Simulation summary

MACE-MPA-0 (machine-learned potential) predicts that LaPb₃ [No. 221] has an average volume per atom of 30 Å3/atom. Experiment gives it a volume of 30.16 Å³/atom (diffraction).